Formula & Symmetry & System & Method & Remark & Result & experiment \\
\hline
Ac2HfN2Se2 & I4/mmm & - & revTPSS & doubtful & conduction-band effective mass 0.28 mₑ & - \\
FePt5 & P4/mmm & - & TM & - & magnetic moment 0.61 μB per atom & - \\
NbW3S3Se5 & P3m1 & biaxially strained by +2% in the (0001) plane, cell otherwise fixed & GFN1-xTB (tight binding) & doubtful: it relaxed to a cell whose proportions differ from the given one's by over 8% & D(E) averaged from about 0.4 eV below to about 0.4 eV above E_F 0.347 states/eV per atom; strain energy per atom 8.599 meV per atom; direction-averaged in-plane stress σ_ip (positive for tension) 3.673 GPa & - \\
MgMn4Se2Te3 & I-4m2 & AFM, alternating (110) planes & HSE06 & - & magnetic moment 0.00 μB per atom & - \\
MgLaNi2Ga2 & P-3m1 & - & r2SCAN & - & lattice parameter a 4.202 angstrom; c-axis lattice parameter 7.046 angstrom; theoretical density 6.473 g/cm³; mean distance to the closest neighbouring atom 2.603 angstrom; minimum first-shell coordination distance d_min of Mg 2.625 angstrom; maximum distance from Mg to its first-shell neighbors 2.826 angstrom & - \\
Ca3YNP2 & Immm & - & MACE-MPA-0 (machine-learned potential) & - & VRH shear modulus G 43.10 GPa; Young's modulus (Voigt–Reuss–Hill average) 105.7 GPa; polycrystalline Poisson's ratio ν (Hill average) 0.226; polycrystalline longitudinal sound velocity 6.343 km s⁻¹; transverse wave speed c_T in a polycrystalline solid 3.775 km s⁻¹; Debye temperature (elastic) 441.7 K & - \\
Pb2CrWO6 & Fm-3m & +1.6% [110] uniaxial strain & r²SCAN+rVV10 & - & magnetic moment 0.20 μB per atom & - \\
YFeCd5 & P4/mmm & -0.8% (110) biaxial strain & HSE06 & not the ground state & calculated band-gap energy 0.00 eV & - \\
Cs3WO8 & I-42m & - & PET-OMat-S (machine-learned potential) & - & lowest zone-center optical phonon frequency (negative if imaginary) 42.20 cm-1 & - \\
2H-BaNiO3 & P63/mmc & -2% biaxial strain in the (0001) plane & PBEsol & doubtful: two programs disagree under PBEsol & strain energy per atom 8.252 meV per atom & - \\
C14H12O8S4 & P-1 & - & r²SCAN+D3(BJ) & - & atomic volume 11.0 Å^3/atom & volume = 11.43 Å³/atom (100 K, diffraction) \\
FeSi5 & I4/mcm & biaxially strained by -3% in the (001) plane, cell otherwise fixed & HSE06 & - & calculated band-gap energy 0.00 eV & - \\
Hf4AgIn3 & I4/mmm & +3% biaxial strain in the (100) plane, other dimensions held & r2SCAN & doubtful & strain energy per atom 26.62 meV per atom & - \\
La3Al4Ge2 & C2/m & - & MACE-MPA-0 (machine-learned potential) & without LO-TO splitting & highest-frequency Γ mode without LO–TO splitting 391 cm-1 & - \\
Ta7Si & I4/mmm & - & MACE-MPA-0 (machine-learned potential) & - & VRH shear modulus G 38.46 GPa; Young's modulus (Voigt–Reuss–Hill average) 108.6 GPa; elastic tensor component C11 280.7 GPa; elastic tensor component C12 153.9 GPa; elastic tensor component C13 191.9 GPa; elastic tensor component C33 220.6 GPa & - \\
ScSi2 (scandium disilicide) & Fm-3m & - & r²SCAN-L & - & formation energy 0.14 eV per atom & - \\
Co3Pd5 & P4/mmm & +1.5% (001) biaxial strain & r2SCAN & - & D(E) averaged from about 0.2 eV below to about 0.2 eV above E_F 0.820 states/eV per atom; near-E_F spin polarization -68.35 %; largest atomic spin magnetic moment 2.245 μB; M_orb for the most magnetic atomic species 0.105 μB; strain energy per atom 4.350 meV per atom; direction-averaged in-plane stress σ_ip (positive for tension) 2.979 GPa & - \\
Zr3Co2Cu & P4/mmm & - & optB88-vdW & - & D(E) averaged from about 0.2 eV below to about 0.2 eV above E_F 1.019 states/eV per atom & - \\
PdMn2B & Cmcm & - & PET-OMat-S (machine-learned potential) & not the ground state & VRH shear modulus G 77.31 GPa; Young's modulus (Voigt–Reuss–Hill average) 201.1 GPa; polycrystalline Poisson's ratio ν (Hill average) 0.300; polycrystalline longitudinal sound velocity 5.638 km s⁻¹; transverse wave speed c_T in a polycrystalline solid 3.012 km s⁻¹; Debye temperature (elastic) 449.5 K & - \\
UCo2In & Fm-3m & - & LDA & - & magnetic moment 0.09 μB per atom & - \\
MoCoPt6 & P4/mmm & - & r²SCAN-L & not the ground state & magnetic moment 0.00 μB per atom & - \\
ordered TiVSi0.5Ge0.5 & I4mm & - & LDA & - & D(E) averaged from about 0.2 eV below to about 0.2 eV above E_F 0.592 states/eV per atom & - \\
PtC (platinum carbide) & R-3m & - & LDA & doubtful: it includes the strain energy of another functional's geometry & formation energy 1.10 eV per atom & - \\
C10Br8N2 & P21/c & - & r²SCAN+D3(BJ) & - & formation energy 0.33 eV per atom & - \\